First-principles data

| compound | symmetry | case | method | remark | result | expt. |
|---|---|---|---|---|---|---|
| ZnAl2 | Immm | - | DFT (PBEsol) | - | unit cell dimension a 2.815 Å; b-axis length 3.953 Å; c-axis lattice parameter 8.469 Å | - |
| CrNbS2Se2 | P2/m | - | DFT (PBE) | - | calculated band-gap energy 0.0 eV | - |
| Sc3In2N5 | C2/m | (100) surface, 13.8 Å film | DFT (PBEsol) | - | mean nearest-neighbour distance 2.173 Å; film thickness (nucleus to nucleus) 12.63 Å; shortest nearest-neighbor distance 1.991 Å | - |
| TiGeO4(100) slab | No. 31 | 5.8 Å thick layer | LDA+U | - | electron affinity 5.0 eV | - |
| CaMgSi2O6 | No. 148 | - | MACE-MPA-0 (machine-learned potential) | - | volume 12 A^3/atom | CaMgSi2O6 (C2/c): volume = 10.97 Å³/atom (diffraction) |
| TaNbO5 | No. 10 | N-for-O substitution (next to 2 Nb), 1/20 substitution | r2SCAN meta-GGA | doubtful: it includes the strain energy of another functional's geometry | substitution energy 4.6 eV | - |
| TaW3S8 | Pmm2 | neutral S vacancy (site 4 of 4), 24-atom cell | r²SCAN+D3(BJ) | - | near-Fermi-level density of states (DOS, window half-width ≈ 0.4 eV) 0.135 states/eV per atom | - |
| ordered W0.5Mo0.5Te2 | No. 31 | freestanding sheet, 1-layer | rev-vdW-DF2 | - | workfunction 4.6 eV | - |
| GeSb2Se2Te2 | No. 160 | neutral Sb-on-Se antisite (next to 3 Ge), relative to the pure elements, supercell of 28 atoms | DFT-LDA | doubtful: it includes the strain energy of another functional's geometry | formation energy 0.7 eV | - |
| ordered GaAs0.4Sb0.6 | - | (100) thin film, approximately 8 Å thick, {110} in cubic notation, with nitrogen replacing the outermost arsenic | HSE06 hybrid DFT | - | calculated band-gap energy 1.4 eV | - |
| SnGe2Se2Te(11-20) slab | No. 156 | 4.2 Å thick layer | HSE06@PBE | - | calculated smallest direct gap 1.695 eV | - |
| InGaAlP3 | No. 156 | - | DFT (PBEsol) | - | calculated smallest direct gap 0.968 eV | - |
| ferroelectric SnPS3 | - | neutral vacant S site (site 1 of 6), 40-atom host supercell | r2SCAN meta-GGA | - | mean outward relaxation of the nearest neighbours around the defect -0.206 Å; maximum host-atom displacement 1.117 Å | - |
| Mg2PCl(11-20) slab | No. 156 | 5.9 Å thick layer | DFT (PBE) | - | mean nearest-neighbour distance 2.481 Å; film thickness (nucleus to nucleus) 4.917 Å; shortest nearest-neighbor distance 2.447 Å | - |
| SiSn | P3m1 | (11-20) surface, 6.4 Å film, hydrogen-capped | DFT-LDA | - | electron affinity 3.6 eV | - |
| CdZn2S3 | No. 156 | Cu-for-Cd substitution, 1/4 substitution | r2SCAN meta-GGA | - | substitution energy 1.2 eV | - |
| 6H-SiC | - | Sb-for-Si substitution (site 2 of 3), 1/24 substitution | HSE06 hybrid DFT | doubtful | total spin moment ms of the cell 0.500 μB; largest atomic spin magnetic moment 0.023 μB | - |
| ordered Sc2Se0.5TeS1.5 | - | freestanding sheet | DFT-LDA | doubtful: it includes the strain energy of another functional's geometry | formation enthalpy -1.5 eV per atom | - |
| Cu2SnS3 | No. 9 | - | DFT (PBEsol) | - | volume 20 A^3/atom | volume = 20.06 Å³/atom (293 K, diffraction) |
| RbPb2AsBr2 | P-6m2 | - | optB88-vdW | doubtful: the gap is so narrow that the bands may be inverted | effective mass of electrons 0.15 m0 | - |
| tolbachite (CuCl2) | C2/m | sheet, 1 layer | r²SCAN+D3(BJ) | - | electron affinity 6.3 eV | - |
| As2S2Te | No. 109 | - | rev-vdW-DF2 | - | formation enthalpy 0.0 eV per atom | - |
| Mg3Zn2O5 | Immm | B substituting for Zn, 1 in 10 | PBEsol+D3 | doubtful: it includes the strain energy of another functional's geometry | substitution energy 2.2 eV | - |
| MgSi(010) slab | No. 2 | 17.3 Å thick layer | DFT (PBEsol) | - | workfunction 3.2 eV | - |